Calculated properties

formula	space group	system	measured	theory	remark	result
LaIn3	Pm-3m	-	-	SevenNet-0 (machine-learned potential)	-	V/N 27.6 A^3/atom
orthorhombic platinum digermanide	Pnnm	Bi substitutional on Ge, 1/16 substitution	-	GGA-PBE	doubtful: it includes the strain energy of another functional's geometry	substitutional energy 0.46 eV
epsilon-diindium trisulfide	-	-	In2S3 (β, I41/amd): smallest direct gap = 2.03 eV (300 K, optical)	HSE06@PBE	-	computed direct band gap 1.303 eV
CdMnCl4	-	sheet	-	WC	-	net magnetization 0.83 μ_B/atom
orthorhombic HfTiV2O8	C222	-	-	GGA-PBEsol	-	V/N 11.6 A^3/atom
rhombohedral carborundum	R-3m	-	SiC (R3m): volume = 10.36 Å³/atom (diffraction)	non-SCC DFTB (tight binding)	-	V/N 11.0 A^3/atom
orthorhombic VW3	Cmmm	(010) face, 6.7 Å thick layer	-	GGA-PBEsol	-	surface energy 3.56 J m⁻²
PbBrI	R3m	sheet, 2 layers	-	rev-vdW-DF2	doubtful	electron affinity (EA) 4.06 eV
Hg2AlIn3Te8	C2	-	-	GGA-PBEsol	-	E_f -0.28 eV atom⁻¹
chalcopyrite lithium gallium ditelluride	-	Ge substitutional on Ga, 1/10 substitution	-	DFT-LDA	doubtful: it includes the strain energy of another functional's geometry	substitutional energy 1.41 eV
monoclinic Ge3SiO8	C2/m	Al substitutional on Si, 1/4 substitution	-	r²SCAN	-	substitutional energy 0.96 eV
trigonal ScGe2SbTe5	P3m1	Ga substitutional on Ge (site 1 of 2), 1/8 substitution	-	DFT-LDA	doubtful: it includes the strain energy of another functional's geometry	substitutional energy -0.14 eV
SrSi2-type barium silicide	-	Sb substitutional on Si, 1/16 substitution	-	GGA-PBE	-	unit-cell edge length a 6.840 Å; mean dopant–neighbour distance over the 3 closest atoms 2.751 Å; relative change in volume per atom 3.131 %
alpha-tungsten diphosphide	-	(100) face, 14.8 Å thick layer	-	GGA-PBEsol	-	work function φ 4.66 eV
monoclinic Ti6GaAl5	C2/m	(001) face, 17.8 Å thick layer	-	PW91	-	work function φ 3.76 eV
monoclinic SnSi5Ge6	Pm	neutral Ge interstitial, 24-atom supercell	-	GFN1-xTB (tight binding)	-	computed highest occupied to lowest unoccupied eigenvalue gap 0.000 eV
tetragonal WMoGeSi3	P4mm	neutral Si-on-W antisite, 24-atom supercell	-	PW91	-	mean density of states in a window of roughly ±0.4 eV centred on E_F 0.280 states/eV per atom
tetragonal HfTiN2	P4/nmm	(100) face, 4.7 Å thick layer	-	GGA-PBE	-	mean distance to the closest neighbouring atom 2.081 Å; film thickness measured between the outermost atomic centers 3.074 Å; shortest interatomic distance 1.981 Å
Al2AsSb	C222	-	-	PW91	-	computed largest energy gap near the Fermi level 1.150 eV; computed highest occupied to lowest unoccupied eigenvalue gap 1.150 eV
rock-salt PbTe	Fm-3m	(001) surface, 12.9 Å film	PbTe (Fm-3m): electron affinity = 4.6 eV (photoemission)	r²SCAN	-	electron affinity (EA) 3.33 eV
tetragonal tantalum disilicide	I4/mmm	(001) face, 8.2 Å thick layer	-	GGA-PBE	doubtful: it includes the strain energy of another functional's geometry	surface energy 1.98 J m⁻²
fluorite-type platinum dialuminide	-	-	band gap = 0 eV (a metal, no gap)	RPBE	-	computed electronic band gap 0.00 eV
tetragonal Mg4SnSi	P4/mmm	-	-	MACE-MPA-0 (machine-learned potential)	-	highest phonon frequency at q = 0 for the cell used in the calculation 261.2 cm-1
trigonal Sn4C3Ge	P3m1	(11-20) face, 5.6 Å thick layer	-	GGA-PBE	-	mean density of states in a window of roughly ±0.2 eV centred on E_F 0.470 states/eV per atom